Simulation summary

Sn7Si (P-43m) was studied in DFT-LDA (remark: doubtful), where its G_VRH equals 17.56 GPa, its Young's modulus E in the Hill approximation equals 47.16 GPa, its elastic modulus C11 equals 72.70 GPa, its elastic modulus C12 equals 38.77 GPa, its elastic modulus C44 equals 17.97 GPa and its Poisson's ratio ν_H in the Hill approximation equals 0.343. In experiments on TiC (Fm-3m), the shear modulus is 193 GPa (298 K). In experiments on TiC (cubic, Fm-3m), the Young's modulus is 460 GPa (ceramic, approximate). Within r²SCAN, zinc-blende TiC is found to have a G_VRH of 46.66 GPa, a Young's modulus E in the Hill approximation of 128.4 GPa, an elastic modulus C11 of 207.7 GPa, an elastic modulus C12 of 154.9 GPa and an elastic modulus C44 of 68.40 GPa. Ga1 Pb1 Pt6 (P4/mmm, #123) was studied in PET-OMAD-S (machine-learned potential), where its G_VRH equals 51.79 GPa, its Young's modulus E in the Hill approximation equals 142.7 GPa, its elastic modulus C11 equals 244.8 GPa, its elastic modulus C12 equals 177.5 GPa, its elastic modulus C13 equals 162.1 GPa and its elastic modulus C33 equals 251.5 GPa. ReO3-type WO3 was studied in PET-OMAD-S (machine-learned potential), where its G_VRH equals 125.0 GPa, its Young's modulus E in the Hill approximation equals 318.3 GPa, its structural energy difference relative to the P6/mmm form equals -3.35 meV per atom, its Poisson's ratio ν_H in the Hill approximation equals 0.273, its longitudinal wave speed c_L in a polycrystal equals 7.575 km s⁻¹ and its polycrystalline transverse sound velocity equals 4.231 km s⁻¹. Al1 In2 Sb3 (C2221, #20) (on the lattice of Ga2AlSb3) was studied in PET-OMAD-S+D3(BJ) (machine-learned potential), where its G_VRH equals 19.67 GPa, its Young's modulus E in the Hill approximation equals 43.81 GPa, its Poisson's ratio ν_H in the Hill approximation equals 0.114, its longitudinal wave speed c_L in a polycrystal equals 2.697 km s⁻¹, its polycrystalline transverse sound velocity equals 1.781 km s⁻¹ and its elastic Debye temperature θ_D equals 191.7 K. WRu2Al (Fm-3m) was studied in MACE-MPA-0 (machine-learned potential), where its G_VRH equals 84.46 GPa, its Young's modulus E in the Hill approximation equals 231.7 GPa, its elastic modulus C11 equals 355.4 GPa, its elastic modulus C12 equals 272.5 GPa, its elastic modulus C44 equals 135.5 GPa and its Poisson's ratio ν_H in the Hill approximation equals 0.371. Within MACE-MPA-0 (machine-learned potential), AgCuAl4 (P4/mmm) is found to have a G_VRH of 19.66 GPa, a Young's modulus E in the Hill approximation of 54.13 GPa, an elastic modulus C11 of 125.8 GPa, an elastic modulus C12 of 33.30 GPa, an elastic modulus C13 of 68.78 GPa and an elastic modulus C33 of 73.73 GPa. ordered VS1.75Se0.25 (R3m, #160) was studied in SevenNet-l3i5 (machine-learned potential), where its G_VRH equals 10.02 GPa, its Young's modulus E in the Hill approximation equals 27.36 GPa, its elastic modulus C11 equals 54.69 GPa, its elastic modulus C12 equals 31.36 GPa, its elastic modulus C13 equals 19.29 GPa and its elastic modulus C33 equals 54.64 GPa. Within MACE-MPA-0 (machine-learned potential), ordered InAl0.5Ga0.5S3 (R3, #146) is found to have a G_VRH of 24.78 GPa, a Young's modulus E in the Hill approximation of 67.35 GPa, an elastic modulus C11 of 124.7 GPa, an elastic modulus C12 of 73.21 GPa, an elastic modulus C13 of 49.12 GPa and an elastic modulus C33 of 126.2 GPa. ordered InP0.5Sb0.5 (P3m1, #156) was studied in PBE+D3 (remark: doubtful), where its G_VRH equals 21.29 GPa, its Young's modulus E in the Hill approximation equals 55.56 GPa, its elastic modulus C11 equals 75.69 GPa, its elastic modulus C12 equals 38.28 GPa, its elastic modulus C13 equals 24.70 GPa and its elastic modulus C33 equals 101.3 GPa. zinc-blende SnC (F-43m, #216) was studied in PET-MAD-S 1.6+D3(BJ) (machine-learned potential), where its G_VRH equals 85.58 GPa, its Young's modulus E in the Hill approximation equals 212.7 GPa, its elastic modulus C11 equals 206.1 GPa, its elastic modulus C12 equals 103.3 GPa, its elastic modulus C44 equals 120.4 GPa and its Poisson's ratio ν_H in the Hill approximation equals 0.242. B6 N5 P1 (P-6m2, #187) was studied in GFN1-xTB (tight binding), where its G_VRH equals 54.50 GPa, its Young's modulus E in the Hill approximation equals 141.8 GPa, its elastic modulus C11 equals 663.1 GPa, its elastic modulus C12 equals 312.6 GPa, its elastic modulus C13 equals 5.29 GPa and its elastic modulus C33 equals 16.95 GPa. ordered In0.5Ga0.5As (P3m1, #156) was studied in r2SCAN+D3(BJ), where its G_VRH equals 34.99 GPa, its Young's modulus E in the Hill approximation equals 88.79 GPa, its elastic modulus C11 equals 113.3 GPa, its elastic modulus C12 equals 43.84 GPa, its elastic modulus C13 equals 31.42 GPa and its elastic modulus C33 equals 136.4 GPa. Experiment gives unstrained Se1 Sn1 (Pnma) a Young's modulus of 26.4 GPa (ultrasonic pulse echo) and a Poisson's ratio of 0.37 (ultrasonic pulse echo). Experiment gives unstrained Se1 Sn1 (α, Pnma) a shear modulus of 16 GPa. Se1 Sn1 (Fm-3m, #225) (on the lattice of GeSe) was studied in DFT-LDA, where its G_VRH equals 34.10 GPa, its Young's modulus E in the Hill approximation equals 93.99 GPa, its elastic modulus C11 equals 326.9 GPa, its elastic modulus C12 equals 29.11 GPa, its elastic modulus C44 equals 3.86 GPa and its Poisson's ratio ν_H in the Hill approximation equals 0.378. YSc2InN4 (I-4m2) was studied in MACE-MPA-0 (machine-learned potential), where its G_VRH equals 123.7 GPa, its Young's modulus E in the Hill approximation equals 302.5 GPa, its elastic modulus C11 equals 342.9 GPa, its elastic modulus C12 equals 100.5 GPa, its elastic modulus C13 equals 111.8 GPa and its elastic modulus C33 equals 305.4 GPa. In the lab, PbSe (Fm-3m) shows a shear modulus of 26.2 GPa (isotropic average of measured elastic constants), a Young's modulus of 64.3 GPa (polycrystal, PECS sintered, resonant ultrasound spectroscopy), a C11 of 124 GPa (300 K), a C12 of 19.3 GPa (rock salt, 298 K) and a C44 of 16.42 GPa (rock salt, 195.8 K). Within r²SCAN, rock-salt PbSe (Fm-3m) is found to have a G_VRH of 29.53 GPa, a Young's modulus E in the Hill approximation of 74.38 GPa, an elastic modulus C11 of 128.0 GPa, an elastic modulus C12 of 13.30 GPa and an elastic modulus C44 of 18.29 GPa. As measured, CdS (hexagonal, P63mc) has a shear modulus of 15 GPa (polycrystal, 293 K) and a Young's modulus of 42 GPa (293 K, polycrystal average from single-crystal data). Within LAK, zinc-blende CdS (F-43m) is found to have a G_VRH of 14.17 GPa, a Young's modulus E in the Hill approximation of 39.32 GPa, an elastic modulus C11 of 68.56 GPa, an elastic modulus C12 of 52.88 GPa and an elastic modulus C44 of 21.05 GPa. Ta3WS8 (Cmmm) was studied in PET-OMAD-S (machine-learned potential), where its G_VRH equals 37.73 GPa, its Young's modulus E in the Hill approximation equals 102.8 GPa, its Poisson's ratio ν_H in the Hill approximation equals 0.363, its longitudinal wave speed c_L in a polycrystal equals 4.963 km s⁻¹, its polycrystalline transverse sound velocity equals 2.303 km s⁻¹ and its elastic Debye temperature θ_D equals 288.8 K. ordered Mg0.5Zn0.5O (P-6m2, #187) was studied in GGA-PBE, where its G_VRH equals 51.20 GPa, its Young's modulus E in the Hill approximation equals 135.9 GPa, its elastic modulus C11 equals 184.4 GPa, its elastic modulus C12 equals 120.8 GPa and its elastic modulus C13 equals 94.82 GPa. Within rigid-ion Morse (force field), ordered ZnSn0.5Si0.5O3 (R3, #146) is found to have a G_VRH of 95.82 GPa, a Young's modulus E in the Hill approximation of 250.7 GPa, an elastic modulus C11 of 372.3 GPa, an elastic modulus C12 of 146.9 GPa, an elastic modulus C13 of 135.3 GPa and an elastic modulus C33 of 378.8 GPa. Al6 As1 P5 (Pmm2, #25) was studied in PET-OMat-S (machine-learned potential), where its G_VRH equals 45.82 GPa and its Young's modulus E in the Hill approximation equals 115.4 GPa. Within PET-OMAD-S (machine-learned potential), ordered Mg0.5Cd0.25Zn0.25Te (P1, #1) is found to have a G_VRH of 13.62 GPa, a Young's modulus E in the Hill approximation of 36.52 GPa, a maximum zone-centre phonon frequency ω_max of the modelled cell of 268.7 1/cm and an energy measured from that of the Pm ordering with an unlike-pair fraction of 46% of 0.601 meV per atom. ordered PbZr0.5Hf0.5O3 (P4/mmm, #123) was studied in MACE-MPA-0 (machine-learned potential), where its G_VRH equals 79.91 GPa, its Young's modulus E in the Hill approximation equals 206.6 GPa, its elastic modulus C11 equals 267.6 GPa, its elastic modulus C12 equals 134.9 GPa, its elastic modulus C13 equals 95.48 GPa and its elastic modulus C33 equals 307.3 GPa. Fe1 Ni2 Pt1 (Cmmm, #65) was studied in MACE-MPA-0 (machine-learned potential), where its G_VRH equals 83.01 GPa, its Young's modulus E in the Hill approximation equals 219.8 GPa, its Poisson's ratio ν_H in the Hill approximation equals 0.324, its longitudinal wave speed c_L in a polycrystal equals 5.135 km s⁻¹, its polycrystalline transverse sound velocity equals 2.621 km s⁻¹ and its elastic Debye temperature θ_D equals 375.2 K. When AlCo (Pm-3m) is measured, the Young's modulus is 294 GPa (B2). Within EAM (force field), B2 AlCo (Pm-3m, #221) is found to have a G_VRH of 30.32 GPa, a Young's modulus E in the Hill approximation of 84.47 GPa, an elastic modulus C11 of 140.6 GPa, an elastic modulus C12 of 126.8 GPa, an elastic modulus C44 of 71.41 GPa and a Poisson's ratio ν_H in the Hill approximation of 0.393. Within CHGNet 0.3.0 (machine-learned potential), Cu1 Fe1 O1 S1 (P3m1, #156) (remark: not the ground state) is found to have a G_VRH of 4.73 GPa, a Young's modulus E in the Hill approximation of 13.90 GPa, an elastic modulus C11 of 99.31 GPa, an elastic modulus C12 of 82.83 GPa, an elastic modulus C13 of 60.15 GPa and an elastic modulus C33 of 86.41 GPa. Au1 Ni1 Sn2 (P3m1, #156) was studied in SevenNet-l3i5 (machine-learned potential), where its G_VRH equals 21.66 GPa, its Young's modulus E in the Hill approximation equals 60.18 GPa, its elastic modulus C11 equals 116.8 GPa, its elastic modulus C12 equals 81.31 GPa, its elastic modulus C13 equals 73.81 GPa and its elastic modulus C33 equals 121.0 GPa. O6 Re1 Sr2 W1 (Fm-3m, #225) was studied in MACE-MPA-0 (machine-learned potential), where its G_VRH equals 55.44 GPa, its Young's modulus E in the Hill approximation equals 148.1 GPa, its elastic modulus C11 equals 258.0 GPa, its elastic modulus C12 equals 96.28 GPa, its elastic modulus C44 equals 42.88 GPa and its Poisson's ratio ν_H in the Hill approximation equals 0.336. Within PET-MAD-S 1.6 (machine-learned potential), Na2TiCrO6 (P4/mmm) is found to have a G_VRH of 101.1 GPa, a Young's modulus E in the Hill approximation of 254.9 GPa, an elastic modulus C11 of 367.4 GPa, an elastic modulus C12 of 100.7 GPa, an elastic modulus C13 of 79.40 GPa and an elastic modulus C33 of 346.1 GPa. Within PET-OMat-S (machine-learned potential), Li4 Pt1 (Im-3m, #229) is found to have a G_VRH of 14.66 GPa, a Young's modulus E in the Hill approximation of 38.27 GPa, an elastic modulus C11 of 54.92 GPa, an elastic modulus C12 of 21.79 GPa, an elastic modulus C44 of 13.51 GPa and a Poisson's ratio ν_H in the Hill approximation of 0.306. ordered Cd0.5Zn0.5Se (P3m1, #156) was studied in Stillinger-Weber (force field), where its G_VRH equals 30.02 GPa, its Young's modulus E in the Hill approximation equals 77.23 GPa, its elastic modulus C11 equals 112.2 GPa, its elastic modulus C12 equals 43.30 GPa, its elastic modulus C13 equals 34.57 GPa and its elastic modulus C33 equals 95.83 GPa. Si2 Ta1 W1 (P4/mmm, #123) was studied in MACE-MPA-0 (machine-learned potential), where its G_VRH equals 58.25 GPa, its Young's modulus E in the Hill approximation equals 148.9 GPa, its elastic modulus C11 equals 218.2 GPa, its elastic modulus C12 equals 184.3 GPa, its elastic modulus C13 equals -28.44 GPa and its elastic modulus C33 equals 324.2 GPa.